First-principles data

compound & symmetry & system & lab value & method & theoretical Eg [eV] \\
\hline
A15 Ti3Ir & Pm-3n, no. 223 & +2% [001] uniaxial strain & unstrained Ti3Ir (Pm-3n): band gap 0 eV (a metal, no gap) & DFT (PBEsol) & 0.0 \\
triclinic C6H16O14 & P-1, no. 2 & under 8 GPa pressure & - & vdW-DF & 5.9 \\
tetragonal Ba3In2O6 & I4/mmm, no. 139 & -2.4% biaxial (001) strain at constant perpendicular cell length & unstrained Ba3In2O6 (tetragonal, I4/mmm): band gap 2.8 eV (powder) & SCAN0 & 3.3 \\
trigonal InAl3Sb3As & P3m1, no. 156 & +2% equibiaxial strain in (11-20) & - & SCAN & 0.0 \\
monoclinic C8H24Ga2N2 & P21/c, no. 14 & - & - & r2SCAN+D4 & 5.3 \\
Co3NiCu2 & P4mm & +1% biaxial strain in the (001) plane, other dimensions held & - & DFT (PBEsol) & 0.0 \\
trigonal HfZrSiSe6 & P3m1, no. 156 & - & - & hybrid DFT (HSE06) & 0.0 \\
monoclinic Pt2FeNi2Si2 & C2/m, no. 12 & parallel magnetic moments & - & hybrid DFT (HSE06) & 0.0 \\
tetragonal CsAgO & I4/mmm, no. 139 & at the lattice parameters of CsAuO & - & hybrid DFT (HSE06) & 2.7 \\
rhombohedral Pb4S2SeTe & R3m, no. 160 & - & - & hybrid DFT (HSE06) & 0.9 \\
monoclinic Zr4Fe2Pt2SbAs3 & C2, no. 5 & -3% equibiaxial strain in (100) & - & DFT (PBEsol) & 1.0 \\
La2Cu2AlGa5 & Amm2 & +1.2% uniaxial strain along [001] & - & hybrid DFT (HSE06) & 0.0 \\
rhombohedral GeSb2Te4 & R3m, no. 160 & +2.4% [11-20] uniaxial strain, lateral dimensions fixed & - & hybrid DFT (HSE06) & 0.4 \\
tetragonal WC & P4/nmm, no. 129 & - & WC (P-6m2): band gap 0 eV (a metal, no gap) & rVV10 & 0.0 \\
tetragonal Mn2Mo3Pt2Ni3 & P4/mmm, no. 123 & at the lattice parameters of Mn2Fe3Pt2Ni3 & - & DFT (PBEsol) & 0.0 \\
rhombohedral TiZrSnS6 & R-3, no. 148 & ordering with R-3 symmetry, 0% of pairs unlike & - & hybrid DFT (HSE06) & 1.3 \\